Computed values

Formula & Symmetry & System & Method & Volume [Å³/atom] & experiment \\
\hline
cadmium difluoride (CdF2) & P42/mnm, #136 & biaxially strained by -2.4% in the (001) plane & PET-MAD-S 1.6 (machine-learned potential) & 14.9 & unstrained CdF2 (Fm-3m): volume 13.03 Å³/atom (diffraction) \\
GeSc2Se2Te2 & I-4m2 & - & GGA-PBE & 26.7 & - \\
Zr2CN & P4/mmm, #123 & uniaxial [001] strain of -1.5% & GGA-PBE & 12.4 & - \\
SnSiGeC & R3m & - & GGA-PBE & 19.1 & - \\